Crystal; Space group; System; Theory; Remark; Average volume per atom [Å^3/atom]; lab value
HfSnS4; P3m1; uniaxial [1-100] strain of +4.5%; rVV10; -; 24; -
Rb4PdPtH4; Cmmm; -; optB88-vdW; -; 23; -
Al2InP3; P6322; -; DFT-HSE06; -; 18; -
PtCo3; Pm-3m; -; DFT-HSE06; -; 13; -
Au2Bi2O2SSe; P4mm; -; BEEF-vdW; -; 19; -
gamma-FeSi2; -; (001) plane strained biaxially by +3.6%; DFT (LDA); -; 13; unstrained FeSi2 (P4/mmm): volume 12.88 Å³/atom (diffraction)
Hf4ZnGaO2; P-6m2; -; DFT-PBEsol; -; 15; -
PtZnSi; F-43m; -; PET-MAD-S 1.6 (machine-learned potential); -; 16; -
PdInSn; Ima2; -; r2SCAN+rVV10; -; 20; -
VCo; P21/m; -; DFT-r2SCAN; -; 11; -
FeGaGe; F-43m; -; rSCAN; doubtful: a missing or small moment may come from starting with too little spin, or none; 15; -
ordered TaSi0.5Ge0.5; P2/m; -; DFT-r2SCAN; -; 16; -
Sn7Ge3PbSi; P3m1; at 4.5 gigapascals; r2SCAN+SOC; -; 29; -
LaAuGa6; P4/mmm; (100) plane strained biaxially by +1%; DFT-PBEsol; -; 19; -
TiTeH2; Cm; -; DFT-PBEsol; -; 12; -
ordered GaP0.5As0.25Sb0.25; P3m1; -; DFT-HSE06; -; 23; -